Compound  Symmetry  Case  measured  Method  Remark  Result
Sr3SiO  Pnma  -  optical gap 0.84 eV (from a Tauc plot for a direct gap, at room temperature, by diffuse reflectance, on a pressed powder)  SCAN0  -  theoretical smallest direct gap 1.532 eV
tetragonal Ag$_2$CaGe$_2$  I4/mmm  (001) biaxial strain, ε$_∥$ = +4.5%, ε$_⊥$ = 0  -  PBEsol  -  mean density of states in a window of roughly ±0.2 eV centred on E$_F$ 0.320 states/eV per atom; E(ε) − E(0) 33.62 meV atom⁻¹; mean biaxial stress (tension positive) 5.591 GPa
trigonal CoNiP$_4$V$_2$  P-3m1  -  -  SevenNet-l3i5 (machine-learned potential)  -  atomic volume 12.8 Å³ per atom
indium beta-alumina (Al$_{11}$InO$_{17}$)  -  biaxial ε$_∥$ = -1%, (10-10) plane  -  HSE06  -  theoretical smallest direct gap 4.820 eV
tetragonal Cu$_4$W  I4/m  -  -  PET-OMat-S (machine-learned potential)  -  ΔH$_f$ 0.39 eV/atom
Ti2CoNiSi2  R3m  +3% biaxial strain in the (0001) plane  -  PBEsol  -  atomic volume 14.6 Å³ per atom
tetragonal Co$_2$FeNPt  P4/mmm  biaxial ε$_∥$ = +2%, (001) plane  -  PBEsol  -  mean density of states in a window of roughly ±0.2 eV centred on E$_F$ 0.911 states/eV per atom; spin polarization P close to the Fermi level -64.29 %; maximum local spin moment 2.536 μ_B; orbital magnetic moment of the most magnetic element 0.033 μ_B; E(ε) − E(0) 13.13 meV atom⁻¹; mean biaxial stress (tension positive) 9.342 GPa
alpha-magnesium pyrovanadate  -  ε = -3% along [010], all other strain components zero  -  r2SCANh  -  theoretical smallest direct gap 4.575 eV; E(ε) − E(0) 6.315 meV atom⁻¹; σ (uniaxial, tension positive) -5.879 GPa
monoclinic CoFe$_3$Pt$_4$  C2/m  -  -  MACE-MPA-0 (machine-learned potential)  -  lowest zone-center optical phonon frequency (negative if imaginary) 77.60 cm^-1
GaTaO4  Immm  -  -  SevenNet-0 (machine-learned potential)  -  E − E(Cmmm ordering) 24.53 meV atom⁻¹
rhombohedral NiPd$_3$Sb$_6$Sn$_2$  R-3  biaxial ε$_∥$ = +0.5%, (10-10) plane  -  PBEsol  -  mean density of states in a window of roughly ±0.4 eV centred on E$_F$ 0.437 states/eV per atom; E(ε) − E(0) 0.293 meV atom⁻¹; mean biaxial stress (tension positive) 0.448 GPa
monoclinic BaMg$_2$O$_7$Si$_2$  C2/c  [100] axis strained uniaxially by -2%  -  r2SCAN+D3(BJ)-ATM+SOC  -  E(ε) − E(0) 1.354 meV atom⁻¹; σ (uniaxial, tension positive) -1.708 GPa
La2FeAlO6  C2/m  -  -  optB88-vdW  -  magnetic moment 0.50 μB per atom
orthorhombic GaHg$_5$Mn$_2$  Pbam  -  -  PBEsol  not the ground state  atomic volume 19.6 Å³ per atom
kesterite copper zinc tin sulphide  -  [110] axis strained uniaxially by -3.6%  unstrained Cu2ZnSnS4 (I-4): volume 20.02 Å³/atom (293 K, diffraction)  HSE06  -  atomic volume 19.9 Å³ per atom
trigonal GeO$_6$TaY  P-31m  -  -  r²SCAN  -  effective mass of electrons 2.05 m0
triclinic C$_{10}$H$_8$Br$_2$Cl$_2$N$_2$Pt  P-1  -  -  rVV10  without LO-TO splitting  highest optical phonon frequency at Γ 3136 cm^-1
hexagonal C$_2$InSnTi$_4$  P-6m2  -  -  r2SCAN+SOC  -  ΔH$_f$ -0.84 eV/atom
triclinic C$_9$H$_5$N  P-1  biaxial ε$_∥$ = +3%, (010) plane  -  rVV10  doubtful: the cell may not be fully relaxed  effective mass of electrons 1.94 m0
orthorhombic lead(II) zirconate  Amm2  -  -  HSE06  -  maximum distance from Zr to its first-shell neighbors 2.217 Å
monoclinic dibismuth tetroxide  C2/c  biaxial ε$_∥$ = +1%, (001) plane  unstrained BiO2 (C2/c): optical gap 2.0 eV (at an unstated temperature)  GW (G0W0 from r2SCAN)  -  theoretical energy gap 2.29 eV
orthorhombic Mo$_3$S$_8$Ta  Imm2  at 3 gigapascals  -  r2SCAN+D3(BJ)  -  theoretical energy gap 0.00 eV
monoclinic Ge$_3$Nb$_2$Si$_3$Ti  C2  -  -  r²SCAN  -  atomic volume 15.2 Å³ per atom
tetragonal CoHfRuTi  P4mm  -  -  PBEsol  -  ΔH$_f$ -0.55 eV/atom
C6H12AgN2O8  P-1  +1.2% biaxial strain in the (001) plane  -  r2SCAN+D3(BJ)  -  mean density of states in a window of roughly ±0.4 eV centred on E$_F$ 0.097 states/eV per atom; E(ε) − E(0) 0.242 meV atom⁻¹; mean biaxial stress (tension positive) 0.377 GPa
tetragonal CuInMn$_2$S$_4$  I-42m  -  -  HSE06  -  ΔH$_f$ -0.92 eV/atom
triclinic Ag$_3$BrCl$_2$Te$_6$  P1  -  -  TASK  -  mean density of states in a window of roughly ±0.4 eV centred on E$_F$ 0.202 states/eV per atom
Ti2MnIr2PdAl2  P-4m2  +1.6% biaxial strain in the (001) plane  -  PBEsol  doubtful  E(ε) − E(0) 4.622 meV atom⁻¹
BaCr2GaO8  P-3  no spin  -  TM  -  mean density of states in a window of roughly ±0.4 eV centred on E$_F$ 0.762 states/eV per atom
Ti8Mn3Ag  P4/mmm  -  -  PBEsol  -  ΔH$_f$ -0.15 eV/atom
La2TiN2S2  I4/mmm  -  -  PBEsol  -  theoretical energy gap 0.26 eV
triclinic C$_{10}$H$_8$ClNO$_2$S  P-1  -  -  rVV10  -  G$_H$ 4.17 GPa; VRH-averaged elastic modulus E 11.20 GPa; Poisson's ratio from the Hill-averaged bulk and shear moduli 0.344